Simulation summary

r2SCAN+rVV10 predicts that Bi2Hg3S2Cl8 (#12) has a theoretical band gap of 3.36 eV. Measurements on Bi2Hg3S2Cl8 (C2/m) find a band gap of 3.26 eV (optical measurement).
DD-r2SCANH predicts that Pb3SeTe2 (#164) has a theoretical minimum direct energy gap of 1.039 eV.
r2SCAN predicts that PdMnLa4N4 (#65) has an E_form of -1.34 eV atom⁻¹.
rSCAN predicts that Pb2HfTiO6 (P4/mmm) has a hole effective mass (harmonic mean over directions) of 0.461 m₀.
HISS gives MnCs2F4 (#139) (remark: not the ground state) an elastic stiffness coefficient c33 of 51.51 GPa, an elastic stiffness coefficient c44 of 10.32 GPa, a largest local spin magnetic moment μ_spin of 4.464 μB, a Poisson's ratio from the Hill-averaged bulk and shear moduli of 0.305, a longitudinal sound velocity vl (polycrystalline) of 3.434 km/s and a polycrystalline transverse sound velocity of 1.819 km/s.
GLLB-SC predicts that Ga3BP4 (#121) (I-42m ordered phase) has a hole effective mass (harmonic mean over directions) of 0.278 m₀.
r2SCAN gives beta-BBO (BaB2O4) (uniaxial ε_[0001] = +2%, ε⊥ = 0) a theoretical band gap of 5.37 eV. In experiments on unstrained BaB2O4 (R3c), the band gap is 6.2 eV (direct).
rSCAN predicts that TiZrTe4 (#10) (+1% axial strain in the [001] direction) has a density of electronic states g(E) within roughly 0.2 eV on either side of the Fermi level of 0.310 states/eV per atom.